Si8BAs (P1) by PBEsol, at 300 K with vibrations → vibrationally corrected PBEsol equilibrium volume at 300 K 18.52 Å³ per atom
Ba2BiNbO6 (Fm-3m) by HSE06 → calculated minimum direct band gap 3.24 eV; vs observed: Ba2BiNbO6 (double perovskite, R-3): smallest direct gap 3.24 eV (film, UV-vis transmission and reflection)
ThSn (Fm-3m) by r2SCAN → electrical resistivity at 300 K 35.7 uOhm cm
SrNiSi2 (Cmcm) by r²SCAN, for the best-conducting or the mean polarisation (remark: above a zero of ε1 at 2.02 eV that is too damped to count) → first plasmon energy E_p (best-conducting or mean polarisation) 14.72 eV
AgGaSiSe4 (I-4) by at 0 K, r²SCAN → largest clamped electro-optic coefficient 4.56 pm/V, maximum clamped electro-optic figure of merit n³r 81.0 pm/V, maximum clamped electro-optic figure of merit n³r/ε (ε along the field) 8.63 pm/V
Hf3P (I-4) by r2SCAN → crystallographic density D_x 12.40 g/cm3, E_hull (compound itself excluded from the hull) 13 meV atom⁻¹, crystal binding energy relative to isolated atoms 6.47 eV per atom, density of states at the Fermi level 0.47 per eV per atom
LiAuI2 (I-42m) by r²SCAN+rVV10 → formation enthalpy -0.66 eV per atom
CaIrSi3 (I4mm) by PBEsol, quasi-harmonic to first order → mean linear thermal expansivity at 300 K calculated with the PBEsol functional 9.6 ppm/°C, average linear thermal expansion coefficient from 300 to 1000 K calculated with PBEsol 10.5 ppm/°C, GGA-PBEsol mean Grüneisen coefficient at 300 K 1.52
spinel CdGa2O4 (Fd-3m) by a calculation of effective masses (r²SCAN on HSE06's structure, without spin-orbit coupling) → abs(E_v↑ − E_v↓) 0.00 eV
LiMgRhZn (F-43m) by r2SCAN → lowest principal value of ρ_e-ph at 300 K from the r2SCAN functional 6.85 uOhm cm, resistivity ratio of the least conductive to the most conductive direction at the r2SCAN level 1, phonon-limited resistivity at 77 K from the Ziman formula (r2SCAN) 1.15 uOhm cm, r2SCAN relative temperature coefficient of the electron-phonon resistivity, d(ln ρ)/dT, at 300 K 0.37 % per K, Drude mean free time of electrons at 300 K from the r2SCAN functional 16.5 fs, intraband plasma energy at the r2SCAN level 6.58 eV
MnRu (Pm-3m) by r2SCAN → crystallographic density D_x 9.66 g/cm3, E_hull (compound itself excluded from the hull) -21 meV atom⁻¹, crystal binding energy relative to isolated atoms 4.88 eV per atom, density of states at the Fermi level 0.48 per eV per atom
beta-NaN3 by r²SCAN+rVV10 → crystallographic density D_x 1.93 g/cm3, E_hull (compound itself excluded from the hull) -12 meV atom⁻¹, crystal binding energy relative to isolated atoms 4.05 eV per atom; vs observed: density 1.846 g/cm³ (F5_1, trigonal)